DFT results

Within r2SCAN meta-GGA, delta-NiIn (Pm-3m) is found to have a volume of 15.2 Å³ per atom.
Within r2SCAN meta-GGA, V (Im-3m) is found to have a volume of 13.3 Å³ per atom. When it is measured, the volume is 13.82 Å³/atom (diffraction).
Within r²SCAN+U+rVV10, CaCu3Sn4O12 (Im-3) is found to have a volume of 11.2 Å³ per atom.
Within r2SCAN meta-GGA, cubic MnGa3 (Pm-3m) is found to have a volume of 15.7 Å³ per atom.
trigonal PbLa2Br2 (P-3m1) was studied in r²SCAN+rVV10, where its volume equals 35.2 Å³ per atom.
orthorhombic Ca3Pd4P4 (Pmmm) was studied in r2SCAN meta-GGA, where its volume equals 18.2 Å³ per atom.
LiNi2GaO4 (Cmmm) was studied in r²SCAN+U, where its volume equals 9.0 Å³ per atom.
Within r2SCAN meta-GGA, Mn3Co4Ge (I4/mmm) is found to have a volume of 11.5 Å³ per atom.
Within r2SCAN meta-GGA, hexagonal TmMn6Sn6 (P6/mmm) is found to have a volume of 19.1 Å³ per atom.
rhombohedral Zr2CN (R-3m) was studied in r2SCAN meta-GGA, where its volume equals 12.6 Å³ per atom.
Within HSE06 hybrid DFT, tetragonal CuHg2GaS4 (I-4) is found to have a volume of 22.1 Å³ per atom.
Within rev-vdW-DF2, orthorhombic Br3Cl (Amm2) is found to have a volume of 29.9 Å³ per atom.
tetragonal Ta2Ga (I4/mcm) was studied in r2SCAN meta-GGA, where its volume equals 16.7 Å³ per atom.
Within r2SCAN meta-GGA, BaCaCoN2 (P4/nmm) is found to have a volume of 19.0 Å³ per atom.
Sr2ZnN2 (I4/mmm) was studied in r2SCAN meta-GGA, where its volume equals 19.0 Å³ per atom. When it is measured, the volume is 19.24 Å³/atom (diffraction).
Mn5FeCo6 (Cmmm) was studied in r2SCAN meta-GGA, where its volume equals 11.5 Å³ per atom.
Within r2SCAN meta-GGA, Cu2Ga (P63/mmc) is found to have a volume of 12.6 Å³ per atom.
monoclinic Sc5SiTe5 (C2/m) was studied in r²SCAN+rVV10, where its volume equals 26.1 Å³ per atom.
Si2BP (I212121) was studied in r2SCAN meta-GGA, where its volume equals 15.4 Å³ per atom.
cubic Dy3Ni6Al2 (Im-3m) was studied in r2SCAN meta-GGA, where its volume equals 15.8 Å³ per atom. Experiment gives it a volume of 16.12 Å³/atom (diffraction).
triclinic Ag3V4O12 (P1) was studied in r²SCAN+U, where its volume equals 12.8 Å³ per atom.
tetragonal CoPdP (P4/nmm) was studied in r2SCAN meta-GGA, where its volume equals 12.4 Å³ per atom.
rhombohedral MgTi3O6 (R-3) was studied in r²SCAN+U, where its volume equals 10.9 Å³ per atom.
Within r²SCAN+rVV10, LiMnO4 (P21/c) is found to have a volume of 11.6 Å³ per atom. In experiments on LiMnO4 (Cmcm), the volume is 12.27 Å³/atom (diffraction).
tetragonal Zn4BeS5 (I-4) was studied in r2SCAN meta-GGA, where its volume equals 18.4 Å³ per atom.
trigonal RbAlP (P-3m1) was studied in r2SCAN meta-GGA, where its volume equals 31.3 Å³ per atom.
Within r²SCAN+U, orthorhombic PbCrO(BO3) (Pnma) is found to have a volume of 12.2 Å³ per atom. As measured, it has a volume of 12.00 Å³/atom (diffraction).
Within HSE06 hybrid DFT, Na2ZrTeO6 (R-3) is found to have a volume of 12.0 Å³ per atom.
tetragonal Sc3Au5 (P4/mmm) was studied in r2SCAN meta-GGA, where its volume equals 18.6 Å³ per atom.
Within r2SCAN meta-GGA, orthorhombic Fe2Ga (Pnma) is found to have a volume of 12.4 Å³ per atom.
Within r2SCAN meta-GGA, monoclinic BaRh2Ge2 (P21/c) is found to have a volume of 21.8 Å³ per atom.
Within r2SCAN meta-GGA, hexagonal K2NaAs (P63/mmc) is found to have a volume of 32.3 Å³ per atom.